First-principles data

## η2-AlCu (space group C2/m), +2.4% uniaxial strain along [001]
LDA results
density of electronic states g(E) within roughly 0.2 eV on either side of the Fermi level: 0.202 states/eV per atom
strain energy per atom: 3.915 meV atom⁻¹
axial stress under uniaxial loading (tensile positive): 3.981 GPa

## AlB2N2P (space group No. 187), P = 1 GPa
PBE+D3(BJ) results
cell volume per atom: 12 Å3/atom

## Na2Li2SSe (space group No. 160)
PBE results
elastic stiffness c33: 44.33 GPa
elastic stiffness c44: 16.58 GPa

## Ce2Al2GeSi (space group No. 44), +2% strain along the [001] axis, no transverse cell relaxation
PBE results
remark: doubtful
density of electronic states g(E) within roughly 0.2 eV on either side of the Fermi level: 2.303 states/eV per atom

## RuCoNi2Si8 (space group No. 10)
PBE results
unit-cell edge length a: 6.752 Å
lattice parameter b: 3.828 Å
unit-cell parameter c: 6.766 Å
density: 5.083 g/cc
average nearest-neighbour interatomic distance: 2.338 Å
cell angle beta (conventional cell): 110.3 deg

## LiAu2Sb2 (space group No. 139)
PBE results
remark: doubtful
unit-cell parameter c: 11.97 Å

## Sr3SnI8 (space group No. 156)
r2SCAN results
remark: doubtful
directionally averaged hole effective mass (harmonic mean): 3.550 m_e

## ruthenium ditelluride (space group No. 205)
optB88-vdW results
cell volume per atom: 23 Å3/atom
observed: volume 21.75 Å³/atom (diffraction)

## HfZrO4 (space group P21), +0.8% biaxial strain in the (100) plane
PBE results
remark: doubtful
directionally averaged hole effective mass (harmonic mean): 2.646 m_e

## GeHf3O8 (space group No. 47)
rSCAN results
remark: doubtful: it includes the strain energy of another functional's geometry
formation energy from the elements: -3.2 eV per atom

## InGaPAs (space group No. 8), (001) in-plane biaxial strain of -3%
PET-OMat-S (machine-learned potential) results
strain energy per atom: 15.36 meV atom⁻¹
average in-plane stress (σxx + σyy)/2 (tensile > 0): -3.395 GPa

## LaGa2 (space group No. 191)
rev-vdW-DF2 results
theoretical E_gap: 0.0 eV
observed: band gap 0 eV (a metal, no gap)

## ordered Ge0.125Si0.875 (space group No. 115)
r2SCAN results
bulk modulus B0: 94 GPa

## spinel zinc indate, -1% uniaxial deformation along [111]
PBE results
strain energy per atom: 0.822 meV atom⁻¹
axial stress under uniaxial loading (tensile positive): -1.756 GPa

## Ag3Cu3Sn2 (space group No. 6), (001) in-plane biaxial strain of -1%
PBE results
cell volume per atom: 17 Å3/atom

## ordered GaP0.5As0.5 (space group No. 31), (001) in-plane biaxial strain of +1%
r2SCAN results
remark: doubtful
conduction-band effective mass: 0.09 m_e